Simulation summary

marcasite-type nickel diantimonide / r²SCAN+rVV10 / atomic volume 20.9 Å3/atom [observed: volume 20.95 Å³/atom (diffraction)]
LiBiTe2 (P-3m1) / HSE06 / theoretical Eg 1.40 eV
InCr5S8 (C2/m) / r2SCAN / formation energy from the elements -0.98 eV per atom
Hf3Co8Ni12B6 (Fm-3m) / r2SCAN / theoretical Eg 0.00 eV
SiO2 (silica) (P-42_1m) / r2SCAN / atomic volume 19.4 Å3/atom [observed: SiO2 (P3221): volume 12.58 Å³/atom (298 K, diffraction)]
Li7NbN4 (I-42m) / HSE06 / theoretical smallest direct gap 4.68 eV
RbCu2As4 (Fddd) / r²SCAN+rVV10 / atomic volume 21.8 Å3/atom
MgMnAl2O6 (R3) / r²SCAN+U / maximum local magnetic moment 2.60 μ_B / ferromagnetic stabilization energy relative to the lowest competing magnetic order 3 meV per magnetic atom
CaMgPb (F-43m) / HSE06 / theoretical smallest direct gap 0.96 eV
ZnS2O7 (zinc disulfate) (P2_1/c) / r2SCAN / volumetric mass density 2.76 g/cm^3 / energy relative to the most stable decomposition products 14 meV atom⁻¹ / atomisation energy per atom 4.15 eV per atom
Cs2TlSbCl6 (Fm-3m) / r²SCAN+rVV10 / atomic volume 35.0 Å3/atom
Au3Al4 (I-43d) / PBE / atomic volume 17.4 Å3/atom
Cu4Mg5S7 (P-3m1) / r2SCAN / formation energy from the elements -1.09 eV per atom
U3Sb2N3 (P4/nmm) / r2SCAN / formation energy from the elements -1.33 eV per atom
AgMnF4 (R-3) / PBE / formation energy from the elements -1.93 eV per atom
Ta4Pt5Si3 (Pm) / PBE / atomic volume 15.8 Å3/atom
RbBaI3 (Pnma) / HSE06 / theoretical Eg 4.58 eV
PbB2O3F2 (Pmn2_1) / r²SCAN+rVV10 / net spin moment 0.00 μ_B/atom
AgNiCrF6 (R3) / PBE / maximum local magnetic moment 2.43 μ_B / saturation magnetization 0.49 T / ferromagnetic stabilization energy relative to the lowest competing magnetic order 9 meV per magnetic atom
Sc2GeCl2 (R-3m) / rev-vdW-DF2 / energy of exfoliation 13.8 meV Å⁻² / monolayer ionization potential 4.57 eV / net magnetic moment per unit area of a freestanding monolayer 0 μB per nm² / theoretical ΔEg (free-standing 1L − bulk) 0.00 eV / vacuum-level shift from one side of a freestanding layer to the other 0.00 eV
OsSe2 (osmium diselenide) (Pnnm) / HSE06+D3 / theoretical Eg 1.22 eV
Y2RuGa3 (R-3m) / r2SCAN / atomic volume 18.5 Å3/atom
Co(IO3)3 (P6_3) / HSE06 / theoretical Eg 3.94 eV
Pr4Co3O10 (I4/mmm) / r²SCAN+U / volumetric mass density 7.33 g/cm^3 / energy relative to the most stable decomposition products 34 meV atom⁻¹ / DOS(EF) 0.06 per eV per atom